## MgTi<sub>6</sub>Ru<sub>6</sub>Al<sub>2</sub>Bi<sub>2</sub> (space group I-4m2)
DFT-PBEsol results
volume: 18.1 Å³ per atom

## Cs<sub>4</sub>NiPtAs<sub>4</sub> (space group C2/m)
DFT (r2SCAN) results
volume: 33.3 Å³ per atom

## LuIrIn (space group P-62m)
DFT (r2SCAN) results
volume: 20.4 Å³ per atom

## BaNb<sub>2</sub>O<sub>6</sub> (space group P-1)
DFT (r2SCAN) results
volume: 15.2 Å³ per atom
measured: BaNb2O6 (P21/c): volume 13.86 Å³/atom (diffraction)

## LiSbTeO<sub>6</sub> (space group P-31c)
DFT (r2SCAN) results
volume: 12.2 Å³ per atom

## SrCa<sub>2</sub>GeI<sub>2</sub> (space group C2)
r²SCAN+rVV10 results
volume: 34.4 Å³ per atom

## Hf3B5Bi (space group P-6m2)
DFT-PBEsol results
volume: 12.7 Å³ per atom

## Bi<sub>2</sub>Mg<sub>4</sub>O<sub>9</sub> (space group P-3c1)
DFT-PBEsol results
volume: 11.5 Å³ per atom

## HfZr<sub>3</sub>Si<sub>5</sub>Se (space group Cmcm)
DFT (r2SCAN) results
volume: 17.5 Å³ per atom

## TaNbSnC (space group R-3m)
DFT (r2SCAN) results
volume: 15.9 Å³ per atom

## Sr<sub>6</sub>LaCuNi<sub>4</sub>Te<sub>4</sub>O<sub>24</sub> (space group P-1)
r²SCAN+U results
volume: 12.6 Å³ per atom

## CaCoSi<sub>2</sub> (space group Cmcm)
DFT (r2SCAN) results
volume: 16.5 Å³ per atom